Simulation summary

[GGA-PBEsol] β-Ge2Hg3K2S8: lattice parameter a = 9.621 Å, b-axis length = 8.347 Å, unit-cell parameter c = 9.665 Å, volumetric mass density = 4.641 g/cm³, average nearest-neighbor distance ⟨dNN⟩ = 2.385 Å, β (conventional cell) = 94.25 degrees; vs observed: a = 9.595, b = 8.361, c = 9.664 Å (single crystal, 293 K, single-crystal X-ray diffraction, on the paper's own axes); Ge2Hg3K2S8 (α, orthorhombic, Aea2): density = 4.674 g/cm³ (X-ray density)
[GGA-PBE] Ba3O9Sn2Zr [P4/mmm, tetragonal], (001) in-plane biaxial strain of -1.2%: calculated minimum direct band gap = 1.669 eV
[PET-OMat-S (machine-learned potential)] C2HfVW [R3m, rhombohedral]: G_VRH = 129.8 GPa, modulus of elasticity (Hill average) = 328.4 GPa, elastic constant C11 = 418.5 GPa, elastic constant C12 = 112.3 GPa, elastic constant C13 = 151.5 GPa, elastic constant C33 = 429.2 GPa
[PET-OMat-S+D3(BJ) (machine-learned potential)] HfS4Ti [P-3m1, trigonal], (0001) biaxial strain, ε∥ = +2%, ε⊥ = 0: wavenumber of the lowest-lying optical phonon at the Brillouin zone centre (negative if imaginary) = -55.42 cm-1
[GGA-PBEsol] AlCSiZr [R3m, rhombohedral]: N(E) within ~0.2 eV of EF = 0.413 states/eV per atom, Fermi velocity averaged over the Fermi surface = 4.610 10⁵ m/s
[GGA-PBE] BaHfO2 [R3m, rhombohedral]: Fermi velocity averaged over the Fermi surface = 1.922 10⁵ m/s
[GGA-PBE] CdMgSSe [P3m1], +1.5% biaxial strain in the (0001) plane, other dimensions held: wavenumber of the lowest-lying optical phonon at the Brillouin zone centre (negative if imaginary) = 50.91 cm-1, relative permittivity εr (electronic contribution, averaged over directions) = 5.341, static refractive index n(0) averaged over directions = 2.311
[GGA-PBEsol] ZnSnAsSb [R3m], +1% uniaxial strain along [1-100]: volume = 28 Å^3/atom
[MACE-MPA-0 (machine-learned potential)] Hf2VN3 [P2/m], +1.2% biaxial strain in the (001) plane: volume = 11 Å^3/atom
[revTPSS] zinc-blende germanium carbide [F-43m, cubic]: calculated minimum direct band gap = 3.325 eV
[LDA] AlGaTi2 [Cmmm, orthorhombic], (100) in-plane biaxial strain of -1.5%: calculated VBM–CBM gap = 0.0 eV
[GGA-PBE] Hf2Si3Ti2V [Pm, monoclinic], (010) in-plane biaxial strain of -1.5%: N(E) within ~0.2 eV of EF = 0.697 states/eV per atom, spin polarization near the Fermi level = 1.81 %, largest local spin magnetic moment μ_spin = 0.449 μ_B, ΔE vs. the undeformed cell = 4.659 meV atom⁻¹, mean biaxial stress (tension positive) = -3.014 GPa
[GGA-PBE] Hg2SeTe [R3m, rhombohedral], +2% [0001] uniaxial strain: lattice parameter a = 4.545 Å, unit-cell parameter c = 22.80 Å, volumetric mass density = 7.423 g/cm³, average nearest-neighbor distance ⟨dNN⟩ = 2.764 Å, minimum first-shell distance around Se = 2.720 Å, longest center-to-vertex distance in the Se coordination polyhedron = 2.770 Å
[CHGNet 0.3.0 (machine-learned potential)] body-centered cubic niobium: volume = 18 Å^3/atom; vs observed: volume = 18.07 Å³/atom (diffraction)
[r²SCAN] NbSi2W [R-3m, rhombohedral]: N(E) within ~0.2 eV of EF = 0.693 states/eV per atom, Fermi velocity averaged over the Fermi surface = 5.026 10⁵ m/s
[r²SCAN] WGeSi [Ibam], +2.4% uniaxial strain along [010]: volume = 15 Å^3/atom
[r2SCAN+D3(BJ)] bismuth disulfide (BiS2) [Pa-3, cubic]: volumetric mass density = 6.030 g/cm³, average nearest-neighbor distance ⟨dNN⟩ = 2.788 Å, lattice parameter a = 6.701 Å, shortest interatomic distance involving Bi = 2.788 Å
[HSEsol] F3La2Lu2N3 [Pm, monoclinic], (001) in-plane biaxial strain of +1%: calculated minimum direct band gap = 3.034 eV
[GGA-PBEsol] Co3NiGe4 [R3], -0.8% biaxial strain in the (0001) plane: lattice parameter a = 6.426 Å, unit-cell parameter c = 8.014 Å, volumetric mass density = 9.142 g/cm³, average nearest-neighbor distance ⟨dNN⟩ = 2.362 Å, minimum first-shell distance around Co = 2.354 Å, longest center-to-vertex distance in the Co coordination polyhedron = 2.826 Å
[SCAN] C15 Zn2Zr [Fd-3m, cubic], at 6 GPa: calculated VBM–CBM gap = 0.0 eV; vs observed: Zn2Zr (cubic Laves, MgCu2 type, Fd-3m) at ambient pressure: band gap = 0 eV (a metal, no gap)
[rSCAN] Cr2W3N5 [P-6m2]: N(E) within ~0.2 eV of EF = 0.571 states/eV per atom
[SevenNet-0 (machine-learned potential)] Co2CuO2S2 [Imma, orthorhombic] (remark: doubtful: it relaxed to a cell whose proportions differ from the given one's by over 8%): volume = 11 Å^3/atom
[GGA-PBE] cubic SRO [Pm-3m, cubic]: magnetization M = 0.4 μB/atom; vs observed: SrRuO3 (GdFeO3-type orthorhombic perovskite, Pnma): saturation moment per atom = 0.32 μB (approximate)
[rigid-ion Morse (force field)] titanium orthosilicate (TiSiO4) [Pnc2, orthorhombic] (remark: doubtful: it relaxed to a cell whose proportions differ from the given one's by over 8%): volume = 10 Å^3/atom
[GGA-PBEsol] BGeLiO4 [I-4, tetragonal] (remark: doubtful): directionally averaged hole effective mass (harmonic mean) = 4.067 m_0
[rev-vdW-DF2] C3GeSi4 [Pmm2, orthorhombic], at 4 GPa: volume = 13 Å^3/atom
[GFN1-xTB (tight binding)] Ge7Sn [P3m1, trigonal], (0001) in-plane biaxial strain of +3%: ΔE vs. the undeformed cell = 15.41 meV atom⁻¹, mean biaxial stress (tension positive) = 3.191 GPa
[GGA-PBE] alpha-cesium chloride: volume = 37 Å^3/atom; vs observed: volume = 35.04 Å³/atom (diffraction)
[r²SCAN] N3NbTa2 [Imm2, orthorhombic], (001) in-plane biaxial strain of +2.4% (remark: doubtful): ΔE vs. the undeformed cell = 24.32 meV atom⁻¹
[rev-vdW-DF2] Ge2SbScTe5 [P3m1, trigonal]: lattice parameter a = 4.214 Å, unit-cell parameter c = 17.07 Å, volumetric mass density = 6.012 g/cm³, average nearest-neighbor distance ⟨dNN⟩ = 2.931 Å
[r²SCAN] NiAs-type molybdenum mononitride [P63/mmc, hexagonal]: N(E) within ~0.2 eV of EF = 0.453 states/eV per atom, Fermi velocity averaged over the Fermi surface = 7.165 10⁵ m/s
[WC] Co6MoW [P-6m2, hexagonal]: magnetization M = 0.1 μB/atom